Compound	Space group	Case	Functional	Remark	Result	experiment
orthorhombic PtSi	Pnma	-	r2SCAN	-	volume 15.1 Å³ per atom	volume = 14.79 Å³/atom (diffraction)
WTe2	-	sheet, +3% uniaxial strain along a shortest lattice vector, other dimensions held	SCAN	-	hole mass (harmonic mean over directions) 0.345 m_e; energy relative to the unstrained cell 8.268 meV/atom; uniaxial stress, positive in tension 2.557 N/m	-
Sn2GeSi	P-4m2	(001) plane strained biaxially by +0.5%	r2SCAN+rVV10	-	energy relative to the unstrained cell 0.445 meV/atom; mean in-plane stress, positive in tension 0.516 GPa	-
LuYO3	P3m1	at a pressure of 10 GPa	PW91	-	hole mass (harmonic mean over directions) 0.935 m_e	-
TaMo	Cmmm	-	r2SCAN	-	formation energy -0.10 eV per atom	-
CaSn	Cmcm	+1% uniaxial strain along [001]	PET-OMat-S (machine-learned potential)	-	energy relative to the unstrained cell 0.435 meV/atom; uniaxial stress, positive in tension 0.455 GPa	-
Pt3Fe	Pm-3m	constrained to the Pt3Sn lattice	PET-OMat-S (machine-learned potential)	-	longitudinal speed of sound in a polycrystal 3.557 km/s; transverse speed of sound in a polycrystal 1.752 km/s; elastic Debye temperature 229.0 K	-
MnFeNi6	P4/mmm	-	PBE	-	lattice constant a 3.559 Å; lattice constant c 7.112 Å; density 8.535 g/cm³; mean distance to the nearest neighbour 2.500 Å	-
FeCoPdIr	Pmmm	-	revPBE	-	density of states within about 0.2 eV of the Fermi level 1.085 states/eV per atom; mean Fermi velocity 3.122 10⁵ m/s; spin polarisation near the Fermi level -0.53 %; largest spin moment on one atom 2.845 μB	-
Cd2PI	R3m	(0001) plane strained biaxially by +0.75%	PBEsol	without LO-TO splitting	highest zone-center phonon frequency 302 cm⁻¹	-
Ba3HfTi2O9	P4mm	-	r2SCAN+rVV10	-	formation energy -3.56 eV per atom	-
GaAl4Sb5	Imm2	[010] axis strained by +2%, remaining dimensions unchanged	PBEsol	-	mean distance to the nearest neighbour 2.677 Å; shortest distance from Al to its first shell of neighbours 2.680 Å; longest distance from Al to its first shell of neighbours 2.697 Å	-
LaB5C	P4mm	-	LDA	-	theoretical band gap 0.00 eV	-
NiPt	R-3m	[0001] axis strained by +2.4%, remaining dimensions unchanged	LDA	-	theoretical band gap 0.00 eV	unstrained Pt0.5Ni0.5 (alloy, disordered fcc, Fm-3m): band gap = 0 eV (a metal, no gap)
NiAl	R-3m	+1.6% uniaxial strain parallel to [1-100]	MACE-MPA-0 (machine-learned potential)	-	volume 12.5 Å³ per atom	unstrained NiAl (Pm-3m): volume = 11.96 Å³/atom (diffraction)
spinel FeCr2S4	Fd-3m	at a pressure of 10 GPa	LAK	-	density of states within about 0.4 eV of the Fermi level 0.374 states/eV per atom; spin polarisation near the Fermi level 99.70 %; largest spin moment on one atom 3.383 μB	FeCr2S4 (Fd-3m): ordered moment = 3.69 μB (for Fe, at 4 K, by neutron diffraction, on a powder)